Computed values

Calculations on WPtGe (space group Pnma) with LDA (remark: doubtful: it includes the strain energy of another functional's geometry) yield a formation energy of 0.0 eV per atom.

With HSE06, we obtain for AgPS (space group Pnma) (+4.5% shear strain between [010] and [100]) a theoretical bandgap of 0.9 eV.

With r²SCAN, we obtain for RuFeP₄ (space group P2/m) (biaxially strained by +1% in the (001) plane) an average electron effective mass of 1.17 m0.

With PET-OMat-S (machine-learned potential), we obtain for Y₄GaScN₆ (space group C2/m) a volume per atom of 14 Å³/atom.

Calculations on Co₄Al₃Ni₃ (space group P3m1) with PBEsol yield a volume per atom of 12 Å³/atom.

Calculations on CSe₂ (space group P4₂/mnm) (initial space group P42/mnm) with GAM (remark: doubtful: it includes the strain energy of another functional's geometry) yield a relative energy vs. the Pbcn polymorph of 3.01 meV atom⁻¹.

With M11-L, we obtain for Ta₂AlC MAX phase a density of states within about 0.2 eV of the Fermi energy of 0.322 states/eV per atom.

With PBEsol, we obtain for scheelite-type YVO₄ (space group I4₁/a) (biaxially strained by -2.4% in the (100) plane) a ΔE vs. the undeformed cell of 9.586 meV atom⁻¹ and an average in-plane stress (tensile positive) of -5.237 GPa.

With PBEsol, we obtain for Hf₁₂Te₃S (space group P1) (biaxially strained by +2.4% in the (001) plane) a volume per atom of 21 Å³/atom.

With r²SCAN, we obtain for MnAu2In (space group Pmmm) a volume per atom of 18 Å³/atom.

With MACE-MPA-0 (machine-learned potential), we obtain for MgLa3Ru (space group Pm-3m) a longitudinal wave velocity of the polycrystalline aggregate of 3.766 km/s, a S-wave velocity of the polycrystalline material of 2.052 km/s and a θD from elastic constants of 210.3 K.

Calculations on ThBi (space group R3̄m) (-1% uniaxial deformation along [0001]) with PBEsol yield a density of states within about 0.2 eV of the Fermi energy of 1.105 states/eV per atom, an avg. Fermi velocity vF of 5.224 10⁵ m/s and a uniaxial stress σ (positive in tension) of -0.712 GPa.

Calculations on In3Ga2As3Sb2 (space group I-4m2) (-2.4% uniaxial strain along [100]) with r²SCAN yield a theoretical bandgap of 0.0 eV.

With PBEsol, we obtain for MgAlB₄ (space group P6/mmm) a density of states within about 0.2 eV of the Fermi energy of 0.116 states/eV per atom.

With r2SCAN+D3(BJ), we obtain for Ca2Al2S5 (space group P-3m1) a volume per atom of 22 Å³/atom.

With HSE06, we obtain for Li4HF3 (space group Pm-3m) (+0.75% uniaxial strain along [111]) a lattice constant a of 4.020 angstrom, a mass density of 2.192 g/cm³, a mean nearest-neighbour (NN) spacing of 2.010 angstrom, a minimum first-shell distance around Li of 2.010 angstrom, a longest Li–neighbour distance in the first coordination sphere of 2.010 angstrom and an avg. transverse strain εT of -0.088 %.

With PBEsol, we obtain for Fe₂CoSn (space group F4̄3m) a volume per atom of 13 Å³/atom.

With r²SCAN, we obtain for Sc2CoGa (space group P4/mmm) a formation energy of -0.5 eV per atom.

With r²SCAN, we obtain for In₃Ga₄Sb₃As₄ (space group R3m) (under an applied pressure of 3 GPa) a relative volume variation of -4.689 %.

With TASK, we obtain for Cs2RbIrO6 (space group Fm-3m) an average electron effective mass of 1.68 m0.

With SevenNet-l3i5 (machine-learned potential), we obtain for CsRbO₂ (space group C2/c) a formation energy of -1.0 eV per atom.

With LDA, we obtain for CS₂ (space group P6₃/mmc) (under an applied pressure of 1.5 GPa) a density of states within about 0.2 eV of the Fermi energy of 0.579 states/eV per atom and an enthalpy relative to the P42/mnm phase of 1057 meV atom⁻¹.

Calculations on hexagonal MoP (biaxially strained by -1% in the (112̄0) plane) with PBEsol yield a volume per atom of 14 Å³/atom. Measurements on unstrained MoP (P-6m2) find a volume of 14.35 Å³/atom (diffraction).

With r²SCAN, we obtain for Pb₂SiGe₂ (space group Cm) a density of states within about 0.2 eV of the Fermi energy of 0.127 states/eV per atom.